In1 Na1 S2 (space group P-3m1) was studied in GW (G₀W₀@HSE06), where its calculated band gap equals 3.48 eV. Experiment gives In1 Na1 S2 (R-3m) a band gap of 2.3 eV. Within HSE06, Cs1 K1 S1 (space group R-3m) is found to have a calculated lowest direct band-gap energy E_dir of 3.254 eV. Within optB88-vdW, Ge2 La1 O7 Sc1 (space group C2) (remark: doubtful: it includes the strain energy of another functional's geometry) is found to have a heat of formation of -2.69 eV atom⁻¹. ordered Sn0.375Ge0.375Si0.25 (space group P3m1) was studied in MACE-MPA-0 (machine-learned potential), where its V/N equals 26.7 Å³ per atom. Within r2SCAN, S6 Se2 Sn3 Zr1 (space group R-3m) is found to have a conduction-band effective mass of 0.42 m₀. Within PBEsol, Hg1 Mg4 Te6 Zn1 (space group P3m1) (remark: without LO-TO splitting) is found to have a top zone-centre optical mode of 276 cm-1. C1 Cr2 La1 Si2 (space group P4/mmm) (ε_[001] = -1%, uniaxial) was studied in PBEsol, where its V/N equals 14.0 Å³ per atom. Within MACE-MPA-0 (machine-learned potential), Mg2 Pt3 Ta1 (space group P4/mmm) is found to have an elastic stiffness coefficient c44 of 92.11 GPa, a Poisson's ratio (Hill) of 0.295, a polycrystalline longitudinal elastic wave velocity vl of 4.181 km/s, a shear sound speed (polycrystalline) of 2.255 km/s and a Debye temperature ΘD from the average sound velocity of 297.1 K. Al4 S4 Se1 Te1 (space group Imm2) was studied in PBEsol (remark: without LO-TO splitting), where its top zone-centre optical mode equals 488 cm-1. Within HSE06, wurtzite beryllium monoxide (ε_[1-100] = +3.6%, uniaxial) is found to have a calculated band gap of 9.21 eV. Experiment gives unstrained BeO (wurtzite, P63mc) a band gap of 10.6 eV. Within r2SCAN, Au1 Cd1 Cs1 Se2 (space group Cmme) (+1.5% (001) biaxial strain) is found to have a lowest Γ-point phonon frequency excluding acoustic modes (imaginary reported as negative) of 25.23 cm-1, a mean high-frequency relative permittivity of 5.032 and an isotropically averaged refractive index n(λ → ∞) of 2.243. Ga1 Ni2 V1 (space group Fm-3m) was studied in PET-OMat-S (machine-learned potential) (remark: without LO-TO splitting), where its top zone-centre optical mode equals 218 cm-1. Ga4 In1 Mg1 S8 (space group F-43m) (ε_[111] = -2%, uniaxial) was studied in PBEsol, where its lowest Γ-point phonon frequency excluding acoustic modes (imaginary reported as negative) equals 64.42 cm-1. Within PET-OMAD-S (machine-learned potential), Cu2InAlS4 (space group I-42m) (-3% uniaxial strain along [001]) (remark: without LO-TO splitting) is found to have a top zone-centre optical mode of 443 cm-1. Within rVV10, Pt2Si2SO5 (space group Cm) is found to have a heat of formation of -1.34 eV atom⁻¹. Within HSE06, Co2 Rh3 (space group I4/mmm) is found to have a net spin moment of 1.56 μB/atom. schiavinatoite (BNbO4) was studied in PET-OMAD-S (machine-learned potential) (remark: without LO-TO splitting), where its top zone-centre optical mode equals 958 cm-1. ordered Cd0.4Zn0.6O (space group Cm) (ε_[100] = +2.4%, uniaxial) was studied in r2SCAN, where its V/N equals 13.4 Å³ per atom. Ga2Al2As2PSb (space group P2) was studied in r2SCAN (remark: without LO-TO splitting), where its top zone-centre optical mode equals 392 cm-1. Mg2Zn3O5 (space group I-4m2) was studied in r2SCAN, where its heat of formation equals -2.15 eV atom⁻¹. N1 Zr2 (space group P-31m) was studied in HSE06 (remark: doubtful: it includes the strain energy of another functional's geometry), where its heat of formation equals -1.28 eV atom⁻¹. Within r2SCAN, V2 W1 (space group I4/mmm) is found to have a theoretical density of 11.24 g/cm^3, an average distance from each atom to its closest neighbor of 2.630 Å, an a-axis length of 3.050 Å, a lattice parameter c of 9.078 Å and a mean bond length between the V site and its 14 nearest neighbours of 2.808 Å. Within PBEsol, Mg6Hf2ZrIn3 (space group C2/m) (at 2 GPa) (remark: without LO-TO splitting) is found to have a top zone-centre optical mode of 302 cm-1. Cu4 In1 Lu1 (space group F-43m) (+2.4% (001) biaxial strain) was studied in r2SCAN, where its V/N equals 15.4 Å³ per atom.